* RbGdSeS in P2/m: r2SCAN (remark: doubtful) electron effective mass 0.52 mₑ
* C14H8S6 in P21/c, at 4 GPa: mBEEF electron effective mass 1.62 mₑ
* Sr4N2FBr in R-3m: PBEsol electron effective mass 0.31 mₑ
* ordered Mg0.25Hg0.5Zn0.25Se in Ama2: r2SCAN electron effective mass 0.08 mₑ
* SnCdLi2S4 in I-42m: r2SCAN electron effective mass 0.27 mₑ
* BiCsTe2 in R3m: r2SCAN electron effective mass 0.17 mₑ
* S (sulfur) in P3221, +3% biaxial strain parallel to (11-20): r2SCAN (remark: doubtful) electron effective mass 0.74 mₑ
* ordered Zn0.5Cd0.5Te in P-4m2, uniaxial strain ε = +1.5% along [110]: LDA electron effective mass 0.06 mₑ
* C2H6Hg2O6Se2 in C2/c, at 6 GPa: rVV10 electron effective mass 0.44 mₑ
* Sr2TeSe2 in I4/mmm, at 2 GPa: r2SCAN electron effective mass 0.31 mₑ
* CaGa2S4 (calcium thiogallate) in I4/m: HSE06 (remark: doubtful) electron effective mass 0.28 mₑ
* hexagonal zinc sulphide, shear strain of +2.4% between the [1-100] and [11-20] directions: TASK electron effective mass 0.24 mₑ; vs lab value: unstrained ZnS (P63mc): electron mass = 0.28 m_e (experimental value quoted from Madelung's 1992 compilation)